| Formula | Symmetry | Case | Method | Result | experiment |
|---|---|---|---|---|---|
| tetragonal barium tungsten oxide | - | - | LAK | calculated band gap 5.24 eV | - |
| hexagonal diamond Si | P63/mmc | +3% biaxial strain in the (10-10) plane | GGA-PBEsol | average volume per atom 20.9 A^3/atom | unstrained Si (Fd-3m): volume 20.02 Å³/atom (diffraction) |
| zinc-blende aluminium antimonide | - | - | GGA-PBE | B0 49 GPa | bulk modulus 59.2 GPa |
| GaScN2 | P3m1 | - | GGA-PBEsol | calculated lowest direct bandgap 2.404 eV | - |
| cubic calcium difluoride | - | - | DFT-LDA | calculated lowest direct bandgap 7.325 eV | smallest direct gap 11.7 eV (fluorite, single crystal, Γ15-Γ1 interband transition, above exciton peak, reflection spectra) |
| Mo3Al | Pm-3m | - | r2SCAN meta-GGA | average DOS within approximately ±0.2 eV of the Fermi level 0.709 states/eV per atom; mean Fermi velocity ⟨vF⟩ 4.863 10⁵ m/s; c11 195.5 GPa; c12 235.8 GPa; c44 93.07 GPa | - |
| antifluorite dirubidium telluride | - | - | GGA-PBEsol | νH 0.306; longitudinal acoustic velocity (polycrystalline average) 2.483 km/s; vt (polycrystal) 1.312 km/s; Debye temperature from elastic constants 118.5 K | - |
| Mg3PbSe4 | P-43m | with the lattice vectors of Mg3HgSe4 | mBJ | harmonic mean of the directional hole effective masses 0.875 m_e | - |
| GaAlN2 | P4/mmm | biaxially strained by +1.2% in the (001) plane | PBEsol+D3 | average volume per atom 9.0 A^3/atom | - |
| Ta3Mo | P4/mmm | - | r2SCAN meta-GGA | room-temperature resistivity 13.1 uOhm cm | - |
| Y2ScGaN4 | R-3m | - | GGA-PBEsol | average volume per atom 12.3 A^3/atom | - |
| body-centered cubic elemental sodium | - | - | WC | average volume per atom 36.4 A^3/atom | volume 39.49 Å³/atom (293 K, diffraction) |